DFT results

AlCuAg [I4mm, no. 107]
functional: MACE-MPA-0 (machine-learned potential)
second-order elastic constant C44: 63.03 GPa
Poisson's ratio (Voigt–Reuss–Hill average): 0.394

CeB2C2 [P4/mbm, no. 127]
functional: SevenNet-0 (machine-learned potential)
V/N: 10.8 Å3/atom
measured: volume = 11.19 Å³/atom (diffraction)

hexagonal-diamond germanium [P63/mmc, no. 194], (11-20) facet, 6.0 Å thick hydrogen-passivated film
functional: DFT (PBEsol)
EA: 3.06 eV

Ce2Cu3Zn [Cm]
functional: MACE-MPA-0 (machine-learned potential)
Hill shear modulus: 20.62 GPa
aggregate Young's modulus Y (VRH): 56.07 GPa
Poisson's ratio (Voigt–Reuss–Hill average): 0.360
speed of sound (longitudinal, polycrystalline): 3.507 km s⁻¹
speed of sound (shear waves, polycrystal): 1.641 km s⁻¹
Debye temperature (elastic): 204.8 K

ZrSiC2 [P63mc, no. 186], (10-10) facet, 14.2-Å-thick slab
functional: HSE06@PBE
IP: 3.50 eV

SnSi2 [Imm2, no. 44], (010) facet, 18.4 Å thick hydrogen-passivated film
functional: DFT (r2SCAN)
remark: doubtful: it includes the strain energy of another functional's geometry
surface energy γ relative to the bulk crystal and gas-phase H2: 0.313 J/m²

NiTi7Si8 [Cm, no. 8], neutral vacancy on the Ti sublattice (V_Ti) (site 4 of 5), periodic cell with 32 atoms
functional: DFT (PBE)
theoretical electronic gap between occupied and empty levels: 0.000 eV

Cu2BaO2 [I41/amd, no. 141]
functional: rSCAN
remark: doubtful: it includes the strain energy of another functional's geometry
formation energy from the elements: -1.48 eV atom⁻¹

AlGaIn2O6 [R3, no. 146], Sn at the Ga position (Sn_Ga), 1 of 4 replaced
functional: DFT (PBE)
substitutional energy: 1.76 eV

Zn2CdSe3 [P3m1, no. 156], (11-20) facet, 8.1-Å-thick slab
functional: DFT (LDA)
EA: 4.23 eV

SnGe5 [P3m1], neutral Ge vacancy (site 5 of 5), 24-atom cell
functional: DFT (PBE)
electronic density of states near the Fermi level (within about 0.4 eV): 0.253 states/eV per atom

NbTi2N3 [I4/mmm, no. 139], (110) facet, 4.3-Å-thick slab
functional: DFT (PBEsol)
work function: 2.95 eV